Simulation summary

Crystal  Space group  Case  Method  Remark  Result  observed
monoclinic AgGaSeTe  Cm, #8  (010) face, 7.9 Å film  optB88-vdW  doubtful: the cells may differ in a second way, such as a distortion that only some of them made, so their differences needn't come from the stated change  workfunction 4.43 eV  -
TaW2  P-3m1  (10-10) surface, 11.8 Å film  revPBE  -  workfunction 4.09 eV  -
rhombohedral MgZnO2  R3m, #160  (11-20) face, 9.7 Å film  RPBE  -  computed VBM–CBM gap 2.05 eV  Mg0.5Zn0.5O (alloy): band gap = 4.5 eV (film, metastable solid solution)
orthorhombic Ni2GeSi  Pmc21, #26  (010) face, 5.6 Å film  DFT-PBEsol  -  workfunction 4.49 eV  -
orthorhombic Zn2NCl  Pna21, #33  (010) face, 10.9 Å film  DFT-PBEsol  -  computed VBM–CBM gap 2.15 eV  bulk Zn2NCl (Pna21): band gap = 3.21 eV
TiVSi4  F222  (110) surface, 8.1 Å film  DFT-PBEsol  -  average nearest-neighbour interatomic distance 2.454 angstrom; film thickness (nucleus to nucleus) 7.033 angstrom; shortest interatomic distance 2.399 angstrom  -
hexagonal YSc  P-6m2, #187  (11-20) face, 10.3 Å film  DFT-PBE  doubtful: it includes the strain energy of another functional's geometry  surface energy 1.05 J m⁻²  -
orthorhombic SiSn  Pmm2, #25  As-on-Sn substitution (site 3 of 4), 25% As  DFT-HSE06  -  computed energy of the lowest unoccupied state relative to the highest occupied state 0.000 eV  -
hexagonal InS  P63/mmc, #194  -  GLLB-SC  -  computed direct band gap 1.663 eV  InS (β, orthorhombic): smallest direct gap = 2.58 eV
trigonal WMo3S7Se  P3m1, #156  neutral S on the W site, 48-atom cell, from the pure elements  SevenNet-0+D3(BJ) (machine-learned potential)  -  ΔE_f 4.63 eV  -
TiH2  -  (111) slab, about 8 Å thick, with F for the outermost H  DFT-PBEsol  -  computed VBM–CBM gap 0.00 eV  -
monoclinic Cd2HfSnO6  Cm, #8  -  DFT-PBEsol  -  ΔH_f -1.93 eV/atom  -
orthorhombic Pt2GeSi  Pmc21, #26  (010) face, 11.9 Å film  DFT-r2SCAN  -  density of states N(E) averaged over approximately E_F ± 0.2 eV 0.385 states/eV per atom  -
orthorhombic AuBeSb  Cmc21, #36  neutral Au on the Sb site, 24-atom cell  MS2  -  density of states N(E) averaged over approximately E_F ± 0.4 eV 0.207 states/eV per atom  -
rhombohedral Ge3Si3N8  R-3m, #166  neutral Ge on the Si site, 28-atom cell, from the pure elements  DFT-PBE  -  ΔE_f 2.70 eV  -
β-Si3N4  -  neutral N vacancy (site 1 of 2), 28-atom cell  DFT-r2SCAN  -  average outward displacement of the defect's nearest neighbors -0.078 angstrom; maximum displacement of a host atom from its unrelaxed position 0.080 angstrom  -
trigonal Pt2SSe3  P3m1, #156  Sb-on-Se substitution (site 1 of 3), 1 in 12  optB88-vdW  doubtful: it includes the strain energy of another functional's geometry  ΔE_sub 0.29 eV  -
Si2N2O  Cmc21  (110) surface, 14.1 Å film  DFT-r2SCAN  -  ionization potential 6.92 eV  -
SrAg2AlSb  I4mm  -  DFT (LDA)  -  density of states N(E) averaged over approximately E_F ± 0.2 eV 0.284 states/eV per atom  -
cubic Al4Co3Ru  Im-3m, #229  -  DFT-PBE  -  mass per unit volume 6.586 g/cm^3; average nearest-neighbour interatomic distance 2.509 angstrom; a-axis length 5.794 angstrom; average distance between Ru and its 8 nearest neighbours 2.509 angstrom; average distance between Co and its 8 nearest neighbours 2.509 angstrom  -
TaMo3S6Se2  Pm  -  PBE+D3(BJ)  doubtful  density of states N(E) averaged over approximately E_F ± 0.4 eV 0.254 states/eV per atom  -
monoclinic Ta2NbN3  Cm, #8  C-on-N substitution (next to 1 Nb and 5 Ta), 11.1% C  DFT-PBEsol  doubtful  density of states N(E) averaged over approximately E_F ± 0.4 eV 0.229 states/eV per atom  -
trigonal HfZr2CN2  P-3m1, #164  B-on-C substitution, 1 in 4  DFT-PBEsol  -  a-axis length 3.250 angstrom; c lattice constant 7.943 angstrom; mean dopant–neighbour distance over the 6 closest atoms 2.311 angstrom; relative change in mean atomic volume 0.986 %  -
orthorhombic Ta3Nb2N5  Amm2, #38  S-on-N substitution (site 2 of 5), 20% S  DFT-r2SCAN  -  a-axis length 2.925 angstrom; b lattice parameter 2.988 angstrom; c lattice constant 26.96 angstrom; mean dopant–neighbour distance over the 6 closest atoms 2.496 angstrom; relative change in mean atomic volume 8.978 %  -
L1₁-ordered PtCu  -  (11-20) face, 9.5 Å film  DFT-PBE  -  density of states N(E) averaged over approximately E_F ± 0.2 eV 0.568 states/eV per atom  -
orthorhombic TiGe2O6  C222, #21  -  vdW-DF-cx  -  atomic volume 17.6 Å³ per atom  -
orthorhombic PbBr2  Cmce, #64  2D sheet, 2 layers  HSE06@PBE  -  conduction band minimum below the vacuum level 4.01 eV  -
tetragonal TiBrCl  P4/nmm, #129  (100) face, 4.6 Å film  DFT (LDA)  -  surface energy 0.37 J m⁻²  -
trigonal MoVS2Te2  P3m1, #156  neutral Mo on the vanadium site, 24-atom cell  PBE+D3(BJ)  -  average outward displacement of the defect's nearest neighbors 0.048 angstrom; maximum displacement of a host atom from its unrelaxed position 0.048 angstrom  -
hexagonal Ti5Nb  P6/mmm, #191  neutral Nb on the Ti site (11-fold site), 36-atom cell  r²SCAN+SOC  -  density of states N(E) averaged over approximately E_F ± 0.4 eV 1.145 states/eV per atom  -
trigonal TiMoS2Se2  P3m1, #156  neutral Mo on the Ti site, 24-atom cell  rVV10  -  density of states N(E) averaged over approximately E_F ± 0.4 eV 0.371 states/eV per atom  -
hexagonal BaTl2  P63/mmc, #194  -  DFT (LDA)  doubtful: it includes the strain energy of another functional's geometry  ΔH_f -0.50 eV/atom  -